1. Al₁₁Se₁₆(111) (P-4m2, #115): r²SCAN surface energy 0.34 J/m2
2. Cu₂CeTl₂Se₄ (C2/m, #12): HSE formation energy -0.86 eV/atom
3. Dy₂TeS₂ (Immm, #71): r²SCAN lattice thermal conductivity along a at 300 K by the Boltzmann equation in r2SCAN 5.71 W/(m K), lattice thermal conductivity along b at 300 K by the Boltzmann equation in r2SCAN 4.98 W/(m K), lattice thermal conductivity along c at 300 K by the Boltzmann equation in r2SCAN 2.88 W/(m K), free path beyond which half of the heat is carried at 300 K by the Boltzmann equation in r2SCAN 22.5 nm, mean lattice thermal conductivity with one isotope of each element at 300 K by the Boltzmann equation in r2SCAN 4.57 W/(m K), share of the heat-carrying phonons' scattering that is by four-phonon collisions in r2SCAN at 300 K 22.7 %
4. Al₂Mn₃Ge (C2/m, #12): r²SCAN formation energy -0.25 eV/atom
5. InSr₃Li (Cmcm, #63): r2SCAN+rVV10, for the best-conducting or the mean polarisation (remark: above a zero of ε1 at 0.85 eV that is too damped to count) energy of the lowest plasmon for the best-conducting or the mean polarisation 9.17 eV
6. HfY₅N₅(010) (C2/m, #12): r²SCAN surface energy 1.04 J/m2
7. TmLi₃S₃ (R-3, #148): HSE (remark: 4f levels left out) calculated least direct gap 4.47 eV
8. K2NaMnO4 (P21/m): r2SCAN+U shear modulus 17 GPa, Young's modulus 45 GPa
9. ScCrB₂O₆ (R-3, #148): Boltzmann equation in r2SCAN+U (remark: without scattering by spins) ratio of the best direction's lattice thermal conductivity to the worst's at 300 K by the Boltzmann equation in r2SCAN+U 1.26, lattice thermal conductivity in its worst direction at 300 K by the Boltzmann equation in r2SCAN+U 21.05 W/(m K), mean lattice thermal conductivity in r2SCAN+U at 300 K 24.71 W/(m K)
10. BaGe₃O₄ (P-62c, #190), temperature: 300: Boltzmann equation in the hybrid HSE06 mean lattice thermal conductivity at 300 K by the Boltzmann equation in HSE06 5.74 W/(m K), lattice thermal conductivity in its worst direction at 300 K by the Boltzmann equation in HSE06 2.44 W/(m K), ratio of the best direction's lattice thermal conductivity to the worst's at 300 K by the Boltzmann equation in HSE06 5.06, mean width of the phonons, as a share of their frequency, at 300 K by the Boltzmann equation in HSE06 2.57 %, share of the lattice thermal conductivity that is tunnelling between modes at 300 K by the Boltzmann equation in HSE06 4.81 %
11. ZnMg₄Se₅ (I-4, #82), temperature: 600, bands: hse06, carriers: electrons, doping: 19: AMSET without the carriers' screening of phonons (r2SCAN's bands fitted to HSE06's, with spin-orbit coupling) mobility of electrons at 600 K by AMSET 68 cm²/(V s), mobility of electrons at 600 K by AMSET along the second-best axis 67 cm²/(V s), share of polar phonons in the pure crystal's scattering of electrons at 600 K 96 %, rate at which polar phonons scatter electrons in the pure crystal at 600 K 118.6 per ps, mobility with 10¹⁹ electrons per cm³ at 600 K by AMSET 51 cm²/(V s), conductivity with 10¹⁹ electrons per cm³ at 600 K by AMSET 82 S/cm
12. CdHgTeSe (R3m, #160): r2SCAN+rVV10 density 6.83 g/cm³, energy above competing phases 41 meV/atom, cohesive energy 2.22 eV/atom, states at Fermi level 0.00 per eV per atom
13. Ga₂SiS (I-42d, #122): derived from AMSET without the carriers' screening of phonons (r2SCAN's bands fitted to HSE06's, with spin-orbit coupling), and from the phonons' Boltzmann equation (r2SCAN) peak figure of merit with holes at 600 K for the lattice scaled from 300 K 0.406
14. double perovskite lanthanum magnesium titanate, temperature: 300, mass of: Mg, mass: 65.4: Boltzmann equation in r2SCAN, with Mg's mass set to 65.4 mean lattice thermal conductivity at 300 K by the Boltzmann equation in r2SCAN, with one element's mass changed 4.06 W/(m K), lattice thermal conductivity in its best direction at 300 K by the Boltzmann equation in r2SCAN, with one element's mass changed 4.63 W/(m K), lattice thermal conductivity in its worst direction at 300 K by the Boltzmann equation in r2SCAN, with one element's mass changed 3.55 W/(m K), ratio of the best direction's lattice thermal conductivity to the worst's at 300 K by the Boltzmann equation in r2SCAN, with one element's mass changed 1.30, mean lattice thermal conductivity with one isotope of each element at 300 K by the Boltzmann equation in r2SCAN, with one element's mass changed 4.07 W/(m K), mean width of the phonons, as a share of their frequency, at 300 K by the Boltzmann equation in r2SCAN, with one element's mass changed 3.01 %
15. Al4C2SeS (I-4): strained cells' stresses (r2SCAN) longitudinal modulus, as AMSET was given it 210 GPa
16. Sc3AuO (Imma), temperature: 300: r²SCAN (remark: without scattering by electrons; metallic, and in good metals electrons carry most of the heat; the lattice part leaves out scattering by electrons, so may be too high) lattice thermal conductivity in its best direction at 300 K by the Boltzmann equation in r2SCAN 5.65 W/(m K), mean lattice thermal conductivity with one isotope of each element at 300 K by the Boltzmann equation in r2SCAN 5.31 W/(m K), lattice thermal conductivity along a at 300 K by the Boltzmann equation in r2SCAN 5.65 W/(m K), lattice thermal conductivity along b at 300 K by the Boltzmann equation in r2SCAN 4.81 W/(m K), lattice thermal conductivity along c at 300 K by the Boltzmann equation in r2SCAN 5.46 W/(m K)
17. Mg₃SeS₂(010) (Cc, #9): r2SCAN+rVV10 ionization potential 6.58 eV
18. Ti₂CaO₅ (Pmmn, #59): HSE formation energy -3.25 eV/atom
19. CdCu₂SiSe₄ (I-42m, #121): r2SCAN+rVV10 shear modulus 26 GPa, Young's modulus 69 GPa
20. baddeleyite-type tantalum oxide nitride: r2SCAN+rVV10 volume 10.6 Å³/atom [experiment: volume 10.76 Å³/atom (diffraction)]
21. KNa2Sb (Fm-3m), start: r²SCAN: GW (G₀W₀@r2SCAN) calculated band gap 2.03 eV [experiment: band gap 1.0 eV (cubic, AlCu2Mn type, p-type)]
22. Rh₂Ni(110) (Immm, #71): r²SCAN surface energy 2.03 J/m2
23. Ga₆Mn₅ (C2/m, #12), without spin polarization: r²SCAN volume 13.0 Å³/atom
24. In₃SbSe₆ (C2/m, #12): HSE06 with spin-orbit coupling where it matters, at 300 K density-of-states mass of the electrons in HSE06 0.64 mₑ
25. scheelite-type barium molybdate(VI): a photodiode's simulation (drift-diffusion, with HSE06's gap and AMSET on r2SCAN's bands) bandwidth-efficiency product 0.00 GHz, quantum efficiency at 248 nm 0.00 %
26. ThRu2P2 (Pnma): HSE06+D3 volume 15.6 Å³/atom
27. BiAgPd₂ (Fm-3m, #225): r²SCAN density 12.10 g/cm³, cohesive energy 3.53 eV/atom, states at Fermi level 0.34 per eV per atom
28. stannite InZn₂CuSe₄, temperature: 300, mass of: Se, mass: 32.1: Boltzmann equation in the hybrid HSE06, with Se's mass set to 32.1 mean lattice thermal conductivity at 300 K by the Boltzmann equation in HSE06, with one element's mass changed 12.54 W/(m K), lattice thermal conductivity in its best direction at 300 K by the Boltzmann equation in HSE06, with one element's mass changed 12.55 W/(m K), lattice thermal conductivity in its worst direction at 300 K by the Boltzmann equation in HSE06, with one element's mass changed 12.52 W/(m K), ratio of the best direction's lattice thermal conductivity to the worst's at 300 K by the Boltzmann equation in HSE06, with one element's mass changed 1.00, mean lattice thermal conductivity with one isotope of each element at 300 K by the Boltzmann equation in HSE06, with one element's mass changed 12.75 W/(m K), mean width of the phonons, as a share of their frequency, at 300 K by the Boltzmann equation in HSE06, with one element's mass changed 1.31 %
29. ZnY₂N (Cmcm, #63), element: Zn: r2SCAN, harmonic lowest optical phonon at Γ (negative if imaginary) by r2SCAN 69 cm⁻¹, highest phonon at Γ without the LO shift by r2SCAN 415 cm⁻¹, lowest phonon among the waves that double the cell (negative if imaginary) by r2SCAN -6 cm⁻¹, top of the phonon spectrum by r2SCAN 475 cm⁻¹
30. Mg3WO6 (R-3), temperature: 300: r2SCAN+U lattice thermal conductivity in its best direction at 300 K by the Boltzmann equation in r2SCAN+U 3.78 W/(m K), mean lattice thermal conductivity with one isotope of each element at 300 K by the Boltzmann equation in r2SCAN+U 3.66 W/(m K), share of the heat-carrying phonons' scattering that is by four-phonon collisions at 300 K by the Boltzmann equation in r2SCAN+U 8.9 %, free path beyond which half of the heat is carried at 300 K by the Boltzmann equation in r2SCAN+U 28.8 nm, lattice thermal conductivity along a at 300 K by the Boltzmann equation in r2SCAN+U 3.78 W/(m K), lattice thermal conductivity along b at 300 K by the Boltzmann equation in r2SCAN+U 3.78 W/(m K)
31. LiMgAsO4 (Pnma), (101) surface: r2SCAN+U ionization potential 6.17 eV
32. tungstenite (tungsten(IV) sulfide) (P6₃/mmc, #194): optB86b-vdW magnetic moment 0.00 μB/atom